Calculated properties

ScCu2 in I4/mmm, +1.6% biaxial strain in the (001) plane
functional: PBE+rVV10L
volume: 15 Å³/atom

HfSi2 in Fm-3m
functional: DFT (PBE)
density of states within about 0.2 eV of the Fermi level: 0.752 states/eV per atom
mean Fermi velocity: 5.187 10⁵ m/s

SiMo4Ge7 in Pm
functional: PET-OMAD-S (machine-learned potential)
remark: without LO-TO splitting
top optical phonon: 385 cm-1

CdZn₂O₃ in Cm, [100]–[010] shear strain: +1.5%
functional: PET-OMAD-S (machine-learned potential)
energy relative to the unstrained cell: 0.235 meV/atom
shear stress: 0.384 GPa

Pb2HgB2O6 in R-3m
functional: HSE06@PBE
theoretical smallest direct gap: 3.452 eV

C in Fd-3m
functional: RPBE
volume: 6 Å³/atom
measured: volume 5.67 Å³/atom (diffraction)

tetragonal hafnium oxide
functional: DFT (PBE)
theoretical smallest direct gap: 4.756 eV
measured: HfO2 (monoclinic, P21/c): smallest direct gap 5.61 eV (powder, 300 K, diffuse reflectance)

InAl₂As₃ in P3m1
functional: PBEsol0
theoretical band gap: 2.2 eV